Q: What does WC give for gallium phosphide (GaP) in R-3m?
A: The calculated direct band gap is 1.097 eV.
As measured, GaP (F-43m) has a smallest direct gap of 2.8 eV.

Task: estimate the r2SCAN meta-GGA result for Cu3Sn in I4/mmm.
Answer: cell volume per atom 14.0 Å^3/atom
When Cu3Sn (Cmcm) is measured, the volume is 14.27 Å³/atom (293 K, diffraction).

Q: What does HSE06 hybrid DFT give for Cd substituting for Y (site 1 of 3) in monoclinic Y2O3 in C2/m (1 in 18) (remark: doubtful: it includes the strain energy of another functional's geometry)?
A: The energy of substitution is 9.01 eV.

Q: What does r2SCAN meta-GGA give for Ca3InO in P63/mmc?
A: The ΔH<sub>f</sub> is -1.55 eV per atom.

Task: estimate the HISS result for the (10-10) surface of HfZr2Ru3 in P-3m1 (7.9 Å film) (remark: doubtful: it includes the strain energy of another functional's geometry).
Answer: surface formation energy 2.94 J m⁻²

Task: estimate the M05-2X result for a neutral C antisite on the N site in HgC<sub>4</sub>N<sub>2</sub>H<sub>4</sub>Br<sub>2</sub> in C2/m (26 atoms/cell) (remark: doubtful).
Answer: calculated maximum bandgap in the neighbourhood of the Fermi energy 3.999 eV

Task: estimate the HSE06 hybrid DFT result for CsAu<sub>3</sub>S<sub>2</sub> in P-3m1.
Answer: calculated maximum bandgap in the neighbourhood of the Fermi energy 3.084 eV and calculated highest occupied to lowest unoccupied eigenvalue gap 3.084 eV

Q: What does r2SCAN meta-GGA give for a neutral In antisite on the P site (site 3 of 3) in In<sub>5</sub>AlN<sub>3</sub>P<sub>3</sub> in P3m1 (36 atoms/cell)?
A: The electronic density of states near the Fermi level (within about 0.4 eV) is 0.142 states/eV per atom.

Task: estimate the r2SCAN meta-GGA result for the (10-11) face of Sn<sub>4</sub>Bi<sub>2</sub>P in R-3m (11.0 Å thick).
Answer: electronic density of states near the Fermi level (within about 0.2 eV) 0.413 states/eV per atom

Task: estimate the HSE06 hybrid DFT result for SrPd<sub>2</sub>Si<sub>2</sub> in I4/mmm.
Answer: calculated VBM–CBM gap 0.00 eV

Q: What does HSE06 hybrid DFT give for MoRu4Al3 in I4/mmm?
A: The calculated VBM–CBM gap is 0.00 eV.

Q: What does N12-SX give for 3R-copper indium oxide?
A: The calculated maximum bandgap in the neighbourhood of the Fermi energy is 1.730 eV and the calculated highest occupied to lowest unoccupied eigenvalue gap is 1.730 eV.

Task: estimate the r2SCAN meta-GGA result for a sheet of InGeTe<sub>3</sub>.
Answer: valence band maximum below the vacuum level 5.56 eV

Q: What does SevenNet-0+D3(BJ) (machine-learned potential) give for Cd at the Ga position (site 3 of 3) in InGa<sub>5</sub>P<sub>6</sub> in Pmm2 (1-in-10 replacement)?
A: The energy of substitution is 1.15 eV.

Task: estimate the rVV10 result for NbMo<sub>3</sub>Se<sub>4</sub>Te<sub>4</sub> in P3m1.
Answer: ΔH<sub>f</sub> -0.41 eV per atom

Q: What does r2SCAN meta-GGA give for Cd substituting for Hg in K2HgGeI6 in R3 (1 in 4)?
A: The calculated maximum bandgap in the neighbourhood of the Fermi energy is 1.618 eV and the calculated highest occupied to lowest unoccupied eigenvalue gap is 1.618 eV.

Task: estimate the revTPSS result for neutral interstitial He in LuBiO<sub>4</sub> in C2/c (24 atoms/cell).
Answer: calculated maximum bandgap in the neighbourhood of the Fermi energy 2.952 eV and calculated highest occupied to lowest unoccupied eigenvalue gap 0.899 eV

Q: What does HSEsol give for Ta<sub>4</sub>Cu<sub>3</sub> in P6/mmm?
A: The cell volume per atom is 14.9 Å^3/atom.

Task: estimate the HSE06 hybrid DFT result for In substituting for Pb in a sheet of PbZnSeTe (1 in 9) (remark: doubtful).
Answer: EA 5.04 eV

Task: estimate the r2SCAN meta-GGA result for RbAcIn<sub>2</sub>Br<sub>6</sub> in R3.
Answer: calculated maximum bandgap in the neighbourhood of the Fermi energy 3.550 eV and calculated highest occupied to lowest unoccupied eigenvalue gap 3.550 eV

Q: What does HSE06 hybrid DFT give for the (11-20) face of silver indium selenide (AgInSe<sub>2</sub>) in R-3m (5.9 Å thick) (remark: doubtful: it includes the strain energy of another functional's geometry)?
A: The surface formation energy is 0.54 J m⁻².

Task: estimate the rev-vdW-DF2 result for the (100) face of Cs<sub>2</sub>TcBr<sub>4</sub>I<sub>2</sub> in I4/mmm (3.9 Å thick) (remark: doubtful: the average over energy may be far from the value at the Fermi level itself, and can even change the other way).
Answer: electronic density of states near the Fermi level (within about 0.2 eV) 1.819 states/eV per atom

Task: estimate the PBEsol+DMFT result for a (100) film of NbRh<sub>5</sub> (~8 Å thick, outermost Nb replaced by Hf).
Answer: calculated VBM–CBM gap 0.00 eV

Task: estimate the HSE06 hybrid DFT result for Rh substituting for Si (site 5 of 5) in SiC in P3m1 (1 in 20) (remark: doubtful: the moment doesn't fit the electron count, so bands are partly filled on this k-mesh).
Answer: calculated maximum bandgap in the neighbourhood of the Fermi energy 1.171 eV, calculated highest occupied to lowest unoccupied eigenvalue gap 0.000 eV, total spin moment m<sub>s</sub> of the cell 0.500 μ_B and maximum local spin moment 0.307 μ_B
Experiment gives undoped SiC (4H, P63mc) a band gap of 3.23 eV (indirect).

Q: What does r2SCAN+D3(BJ)+SOC give for a neutral missing Pt atom in MgWPt<sub>2</sub> in P4/mmm (32 atoms/cell)?
A: The electronic density of states near the Fermi level (within about 0.4 eV) is 0.451 states/eV per atom.

Q: What does DFT (PBEsol) give for the (110) face of ScCoPdAl in F-43m (6.5 Å thick)?
A: The surface formation energy is 1.64 J m⁻².

Task: estimate the r2SCAN meta-GGA result for O at the S position (6-fold site) in barium hafnium sulfide (BaHfS<sub>3</sub>) in Cmmm (1-in-18 replacement).
Answer: calculated maximum bandgap in the neighbourhood of the Fermi energy 1.546 eV and calculated highest occupied to lowest unoccupied eigenvalue gap 1.546 eV

Task: estimate the BEEF-vdW result for the (100) face of Y<sub>2</sub>ScIn<sub>2</sub> in P4/mbm (3.9 Å thick).
Answer: electronic density of states near the Fermi level (within about 0.2 eV) 2.057 states/eV per atom

Q: What does PBEsol+DMFT give for CrCo in Pmma?
A: The maximum PM-phase persistent d-shell moment is 0.320 μ_B, the max. instantaneous d moment is 2.040 μ_B and the mass enhancement m*/m is 1.410.

Task: estimate the HSE06 hybrid DFT result for a (10-10) film of Mo<sub>2</sub>Zn (≈12-Å-thick layer, film plane {211} in the underlying cubic frame, outermost Mo exchanged for Nb).
Answer: calculated VBM–CBM gap 0.00 eV

Q: What does HISS+SOC give for In<sub>7</sub>As<sub>4</sub>Sb<sub>3</sub> in R3?
A: The calculated maximum bandgap in the neighbourhood of the Fermi energy is 0.482 eV and the calculated highest occupied to lowest unoccupied eigenvalue gap is 0.482 eV.

Task: estimate the DFT (PBEsol) result for the (100) face of MnFeSn<sub>4</sub> in I422 (6.5 Å thick).
Answer: mean NN distance 2.582 Å, vertical distance between the film's topmost and bottommost nuclei 5.338 Å and shortest interatomic distance d<sub>min</sub> 2.546 Å